DFT results

Task: estimate the PET-MAD-S 1.6 (machine-learned potential) result for HfTiC [R3m].
Answer: elastic modulus C11 283.9 GPa, elastic modulus C12 64.20 GPa, elastic modulus C13 53.56 GPa, elastic modulus C33 249.4 GPa and elastic modulus C44 4.56 GPa

Task: estimate the MACE-MPA-0 (machine-learned potential) result for cubic Cs4Pb3GeBr12 [Im-3m].
Answer: G_H 8.92 GPa, isotropic Young's modulus in the Voigt–Reuss–Hill (VRH) scheme 23.39 GPa, elastic modulus C11 44.07 GPa, elastic modulus C12 9.02 GPa, elastic modulus C44 5.47 GPa and ν_H 0.312

Task: estimate the vdW-DF result for rhombohedral BiIn2GaO6 (bismuth indium gallium oxide) [R3].
Answer: lowest zone-center optical phonon frequency (negative if imaginary) 105.7 cm⁻¹

Task: estimate the LDA result for ScNbSe4 [P-6m2] (-2.4% biaxial strain in the (0001) plane).
Answer: near-Fermi-level density of states (DOS, window half-width ≈ 0.2 eV) 0.945 states/eV per atom

Q: What does GGA-PBEsol give for cubic Au2S (gold(I) sulfide) [Pn-3m] (P = 1.5 GPa) (remark: doubtful)?
A: The a is 5.243 Å, the avg. NN distance r_NN is 2.270 Å, the d_min(Au–first shell) is 2.270 Å and the first-shell Au bond distance (max.) is 2.270 Å.
In the lab, Au2S (Pn-3m) at ambient pressure shows a = 5.021 Å (diffraction).

Q: What does r²SCAN give for orthorhombic CdCr2As2O10 [Fddd]?
A: The magnetic moment per atom is 0.27 μB/atom.

Task: estimate the GGA-PBE result for rhombohedral Al2CTe [R3m].
Answer: lowest zone-center optical phonon frequency (negative if imaginary) 110.1 cm⁻¹

Task: estimate the PET-OMat-S (machine-learned potential) result for hcp iridium (P = 10 GPa).
Answer: volume 14.2 Å³ per atom
When Ir (Fm-3m) at ambient pressure is measured, the volume is 14.15 Å³/atom (diffraction).

Q: What does MACE-MPA-0 (machine-learned potential) give for orthorhombic GeTi2O6 [C222]?
A: The lowest zone-center optical phonon frequency (negative if imaginary) is -50.56 cm⁻¹.

Q: What does GGA-PBE give for orthorhombic NaLaHf2Se6 (sodium lanthanum hafnium selenide) [Amm2]?
A: The effective mass of electrons is 0.42 m_0.

Q: What does PET-OMat-S (machine-learned potential) give for InGaBi2 [P-4m2]?
A: The volume is 37.1 Å³ per atom.

Q: What does r²SCAN give for monoclinic Ge2Bi2S5 [Cm]?
A: The hole effective mass m_h* harmonically averaged over directions is 0.605 m_0.